α-alane (aluminum trihydride), -2.4% equibiaxial strain in (0001), other strain components zero; MACE-MPA-0 (machine-learned potential); min. optical phonon freq. at Γ (imag. as negative) 329.9 cm⁻¹
HfSnS$_2$Se$_2$, two-dimensional (2D) nanosheet, in-plane uniaxial ε = +2%, ⊥ shortest lattice translation; PBE; strain-induced change in total energy 2.225 meV atom⁻¹; uniaxial membrane stress (negative in compression) 0.835 N/m
zinc-blende SiGe [F-43m], +2.25% shear strain between [110] and [001]; Tersoff (force field) (remark: without LO-TO splitting); highest phonon wavenumber at q = 0 (without LO–TO splitting) 452 cm⁻¹ [experimental value: Si0.5Ge0.5 (diamond-type random alloy, Fd-3m): highest zone-centre phonon 490 cm⁻¹ (film, 300 K, Raman scattering)]
β-gallium monoselenide, under biaxial strain of +1% in the (0001) plane; HSE06@PBE; calculated band gap E$_g$ 1.33 eV [experimental value: unstrained GaSe (P63/mmc): band gap 2.0 eV]
WHfS$_4$, two-dimensional (2D) nanosheet, cell parameters taken from WMoS$_4$; PBE; work function Φ 5.86 eV
Li5TiNAs2 [P4/mmm]; r2SCAN; bulk modulus K 66 GPa
cubic CuPtSb [F-43m]; LDA; DOS near E$_F$ (about ±0.2 eV) 0.447 states/eV per atom; average electron speed at the Fermi level 8.972 10⁵ m/s; Voigt–Reuss–Hill shear modulus 4.08 GPa; polycrystalline Young's modulus (Hill) 12.13 GPa; C$_{11}$ 149.9 GPa; C$_{12}$ 148.5 GPa
trigonal In$_2$Ga$_2$SSe$_3$ [P3m1]; PBE+D3(BJ); atomic volume 26.1 Å³/atom
monoclinic MnFeNi [Cm], [010] axis strained uniaxially by +0.75%; MEAM (force field); strain-induced change in total energy 0.311 meV atom⁻¹; σ$_{uniaxial}$ (tensile > 0) 1.160 GPa
tetragonal NiPt$_6$Ga [P4/mmm]; WC (remark: doubtful); largest atomic spin magnetic moment 0.460 μB
InGa2N3 [I-4m2], +1% biaxial strain in the (001) plane; PBE+D3; calculated lowest direct bandgap 0.743 eV
trigonal Pt$_2$TlS$_3$ [P-3m1], +1.5% equibiaxial strain in (0001), other strain components zero; HSE06@PBE; calculated lowest direct bandgap 1.658 eV